How well do first-principles methods describe C4H2CsN3O4 (P21/c)?

Volume. Measurements give 12.92 Å³/atom (298 K, diffraction). Calculations give 12.1 Å³/atom with r²SCAN+rVV10.